| Formula | Space group | expt. | Theory | Mean atomic volume [Å³ per atom] |
|---|---|---|---|---|
| MgNi5AsP | C2/c | - | PET-OMat-S (machine-learned potential) | 13.0 |
| cubic Cs<sub>2</sub>LiAlH<sub>6</sub> | #225 | - | GGA-PBEsol | 14.3 |
| rhombohedral CaTlInPbBr<sub>6</sub> | #146 | - | TPSS | 37.9 |
| cubic W<sub>6</sub>PtAl | #200 | - | PET-OMat-S (machine-learned potential) | 15.9 |
| Ir2Pt | P-3m1 | - | r²SCAN | 14.6 |
| monoclinic IrNiAg<sub>5</sub> | #8 | - | HSE | 15.9 |
| orthorhombic TiTaNi<sub>2</sub>Al<sub>2</sub>Si<sub>2</sub> | #25 | - | HSE12 | 13.8 |
| cubic potassium fluorogermanate | - | K2GeF6 (P-3m1): volume 14.13 Å³/atom (diffraction) | GGA-PBEsol | 15.4 |
| tetragonal Rb<sub>2</sub>CuAuCl<sub>2</sub>Br<sub>4</sub> | #139 | - | MACE-MPA-0+D3(BJ) (machine-learned potential) | 30.2 |
| orthorhombic P<sub>4</sub>N<sub>6</sub>O | #58 | - | HSE | 13.0 |
| monoclinic Zr<sub>4</sub>Mo<sub>4</sub>Si<sub>3</sub>Ge | #6 | - | GGA-PBEsol | 16.6 |
| monoclinic Mg<sub>2</sub>Ge<sub>2</sub>PSb<sub>3</sub> | #5 | - | HSE | 28.6 |
| monoclinic BaSrPt<sub>2</sub>Al<sub>3</sub> | #8 | - | r2SCAN+SOC | 23.1 |
| monoclinic Ti<sub>8</sub>Si<sub>2</sub>C<sub>3</sub>N | #8 | - | HSEsol | 12.1 |
| monoclinic Ag<sub>2</sub>CdGeSTe<sub>3</sub> | #8 | - | MACE-MPA-0 (machine-learned potential) | 30.7 |
| orthorhombic LaY<sub>3</sub>Hf<sub>3</sub> | #38 | - | GGA-PBEsol | 26.6 |
| orthorhombic Zr<sub>2</sub>NiPt | #26 | - | GGA-PBEsol | 17.5 |
| tetragonal Ti<sub>5</sub>WCo<sub>4</sub> | #123 | - | EAM (force field) | 14.8 |
| monoclinic Pd<sub>3</sub>Au<sub>4</sub>Cu | #12 | - | r²SCAN | 15.8 |
| triclinic Y<sub>3</sub>Sc<sub>3</sub>SiSe<sub>3</sub>S<sub>2</sub> | #1 | - | PET-MAD-S 1.6 (machine-learned potential) | 21.5 |
| orthorhombic ZrSnS<sub>4</sub> | #31 | - | rev-vdW-DF2 | 23.1 |
| monoclinic SrCaPd<sub>2</sub>Ga<sub>4</sub>Si<sub>2</sub> | #5 | - | r2SCAN+SOC | 18.8 |
| Ca2CuFeO3S | P4/nmm | - | GGA-PBEsol | 13.0 |
| cubic MgZrPtAg | #216 | - | r²SCAN | 18.0 |